DFT results

hexagonal Hf$_{2}$ScN (P6$_{3}$/mmc), +3% biaxial strain in the (10-10) plane, other dimensions held
functional: PBEsol
electronic density of states near the Fermi level (within about 0.2 eV): 1.116 states/eV per atom
strain energy: 27.00 meV/atom
mean biaxial stress (tension positive): 7.947 GPa

Na4Si3Ge (Pmm2), -1% biaxial strain in the (010) plane
functional: WC
electronic density of states near the Fermi level (within about 0.2 eV): 0.256 states/eV per atom

hexagonal V$_{3}$Al (P6$_{3}$/mmc)
functional: SOGGA
electronic density of states near the Fermi level (within about 0.2 eV): 1.554 states/eV per atom

trigonal AuNi$_{2}$InSb (P3m1)
functional: mBEEF
electronic density of states near the Fermi level (within about 0.2 eV): 0.390 states/eV per atom

FeB (Cmcm)
functional: PBEsol
electronic density of states near the Fermi level (within about 0.2 eV): 0.816 states/eV per atom
average Fermi velocity: 2.460 10⁵ m/s
spin polarisation in the vicinity of the Fermi level: -55.79 %
largest local magnetic moment (spin contribution): 1.177 μB
magnetocrystalline anisotropy energy (positive for an easy axis): 0.029 meV/atom
magnetocrystalline anisotropy energy density (positive for an easy axis): 0.601 MJ/m³
observed: FeB (Pnma): ordered moment = 1.1 μB (for Fe, 4 K, magnetisation), magnetic anisotropy constant = 0.4 MJ/m³ (an effective constant for the orthorhombic crystal, at room temperature)

CoNi3GeSi3 (R3), +3% biaxial strain in the (0001) plane, other dimensions held
functional: r2SCAN+rVV10
electronic density of states near the Fermi level (within about 0.2 eV): 0.355 states/eV per atom
strain energy: 26.70 meV/atom
mean biaxial stress (tension positive): 11.71 GPa

tetragonal La$_{2}$Pd$_{4}$As$_{3}$Sb (P$\bar{4}$m2)
functional: WC
electronic density of states near the Fermi level (within about 0.2 eV): 0.437 states/eV per atom

monoclinic ZrSnSSe$_{3}$ (Cm)
functional: rev-vdW-DF2
electronic density of states near the Fermi level (within about 0.2 eV): 0.279 states/eV per atom

monoclinic Sr$_{2}$MgAl$_{3}$ (Cm)
functional: PBEsol
electronic density of states near the Fermi level (within about 0.2 eV): 0.500 states/eV per atom
G$_{VRH}$: 26.67 GPa
isotropic Young's modulus in the Voigt–Reuss–Hill (VRH) scheme: 65.73 GPa
Hill-averaged Poisson ratio: 0.232
polycrystalline longitudinal sound velocity: 5.065 km/s
speed of sound (shear waves, polycrystal): 2.991 km/s

Lu1 P5 Y4 (I4/m), +3% (001) biaxial strain
functional: r2SCAN
electronic density of states near the Fermi level (within about 0.2 eV): 0.062 states/eV per atom
strain energy: 26.02 meV/atom
mean biaxial stress (tension positive): 5.818 GPa

monoclinic Sr$_{2}$ZrNbO$_{6}$ (C2/m)
functional: PBEsol
electronic density of states near the Fermi level (within about 0.2 eV): 0.237 states/eV per atom
G$_{VRH}$: 64.37 GPa
isotropic Young's modulus in the Voigt–Reuss–Hill (VRH) scheme: 171.1 GPa
Hill-averaged Poisson ratio: 0.329
polycrystalline longitudinal sound velocity: 6.670 km/s
speed of sound (shear waves, polycrystal): 3.366 km/s

tetragonal Ag$_{4}$SeO$_{5}$ (I4/m)
functional: PBEsol
electronic density of states near the Fermi level (within about 0.2 eV): 0.411 states/eV per atom

monoclinic Sc$_{3}$Au$_{2}$Zn$_{2}$Ge$_{2}$ (Cm)
functional: r2SCAN+SOC
electronic density of states near the Fermi level (within about 0.2 eV): 0.495 states/eV per atom

Ca2Au2Ga3Al (Cm), at 4 GPa
functional: PBEsol
electronic density of states near the Fermi level (within about 0.2 eV): 0.301 states/eV per atom

cubic zinc(II) oxide (Pm$\bar{3}$m)
functional: revTPSS
electronic density of states near the Fermi level (within about 0.2 eV): 0.277 states/eV per atom
average Fermi velocity: 1.488 10⁵ m/s

monoclinic Sc$_{4}$PSeS$_{2}$ (P2/m), -1% biaxial strain in the (100) plane
functional: PBEsol
electronic density of states near the Fermi level (within about 0.2 eV): 0.410 states/eV per atom
strain energy: 1.868 meV/atom
mean biaxial stress (tension positive): -1.568 GPa